Computed values

[HSEsol] rhombohedral InAl4N2Sb3 [#160]: theoretical band gap = 0.00 eV
[r2SCAN+D3(BJ)-ATM] tetragonal K2TlInCl8 [#82], pressure: 3 GPa: mean electronic relative permittivity = 3.028, long-wavelength refractive index (mean over directions) = 1.740, birefringence (extraordinary less ordinary index) = -0.012
[HSE06+D3] rhombohedral SrZnAsI [#166], keeping the CaZnAsI lattice: theoretical smallest direct gap = 1.511 eV
[MS1] CaRh2O6 [P-31m] (remark: doubtful): energy of formation = -1.29 eV per atom
[HSE12s] rhombohedral HfSnPtSe6 [#146], pressure: 1.5 GPa: theoretical smallest direct gap = 1.719 eV
[DFT (LDA)] CsCl-type TiRu: volume = 13.8 Å³ per atom [measured: volume = 14.47 Å³/atom (diffraction)]
[DFT-PBEsol] Ba2YTaO6 [I4/m]: theoretical band gap = 3.59 eV [measured: Ba2YTaO6 (Fm-3m): band gap = 4.6 eV (powder, diffuse reflectance)]
[HSE12] trigonal Co2Si2Ge [#164]: volume = 11.9 Å³ per atom
[r2SCAN+SOC] Sn2Si3C3 [Pm]: energy of formation = 0.37 eV per atom
[DFT (LDA)] cubic Ti3InN [#221]: density of states within about 0.4 eV of the Fermi level = 1.107 states/eV per atom
[PET-OMat-S+D3(BJ) (machine-learned potential)] Zn3SSe2 [Cmc21]: energy of formation = -0.72 eV per atom
[r2SCAN+D3(BJ)-ATM] monoclinic ordered AgAl0.5Ga0.5SeTe [#5]: theoretical smallest direct gap = 1.234 eV
[PET-OMat-S (machine-learned potential)] CsCoSe2 [C2/m]: highest zone-centre vibration of the computed cell = 249.1 cm⁻¹
[r2SCAN+rVV10] trigonal AlPbTe3 [#162] (remark: without LO-TO splitting): top optical phonon = 249 cm⁻¹
[SCAN] trigonal Mg6Ir2Au [#164]: density of states within about 0.2 eV of the Fermi level = 0.381 states/eV per atom
[MS0] CaAs3 [C2/m]: density of states within about 0.2 eV of the Fermi level = 0.051 states/eV per atom
[DFT-HSE06] CaSb2 [P21/m] (remark: doubtful: this method may have relaxed the cell to another structure than the given one): density of states within about 0.2 eV of the Fermi level = 0.074 states/eV per atom
[DFT-PBEsol] rhombohedral Nb2Cr3Mo [#166]: volume = 14.3 Å³ per atom
[WC] tetragonal BaAu2O4 [#88]: theoretical smallest direct gap = 1.593 eV
[DFT-r2SCAN] orthorhombic BaYAgS2Te [#63] (remark: doubtful): hole mass (harmonic mean over directions) = 0.483 m_e
[DFT-PBEsol] tetragonal TaCr7 [#139]: bulk modulus = 265 GPa
[PET-OMAD-S (machine-learned potential)] monoclinic Cs2TiCl4Br2 [#12]: volume = 30.4 Å³ per atom
[DD-PBE0] GaAlB2N4 [Amm2], -0.8% biaxial strain in the (001) plane: theoretical smallest direct gap = 4.840 eV
[r2SCAN+D3(BJ)] monoclinic BF2 [#14] (remark: without LO-TO splitting): top optical phonon = 1413 cm⁻¹
[DFT-HSE06] monoclinic ordered Rb0.5Cs0.25K0.25AgS [#12], biaxially strained by -1% in the (100) plane: theoretical smallest direct gap = 1.317 eV, energy relative to the unstrained cell = 1.850 meV/atom, mean in-plane stress, positive in tension = -1.085 GPa
[PBEsol+SOC] Mn2Ni3Cu [P4/mmm]: net moment = 0.00 μB per atom
[DFT-HSE06] trigonal Na2LiRhH6 [#164], ε_biax = +1.6% in the (0001) plane, all other strains zero (remark: without LO-TO splitting): top optical phonon = 1928 cm⁻¹
[OFR2] tetragonal Ti2CuHg [#123]: volume = 15.9 Å³ per atom
[DFT (LDA)] monoclinic CdGeAsSb [#9], biaxially strained by +2% in the (100) plane: lowest optical phonon at the zone centre (negative if imaginary) = 41.81 cm⁻¹
[AM05] triclinic Ni3V2O8 [#2]: largest spin moment on one atom = 1.415 μB [measured: Ni3V2O8 (Cmce): ordered moment = 2.28 μB (single crystal, for Ni, 0.1 K, single-crystal neutron diffraction)]
[DFT-HSE06] trigonal AlSiCN [#156], -1.6% [11-20] uniaxial strain: theoretical smallest direct gap = 5.365 eV
[rev-vdW-DF2] tetragonal AgFeI4 [#82] (remark: not the ground state): largest spin moment on one atom = 3.491 μB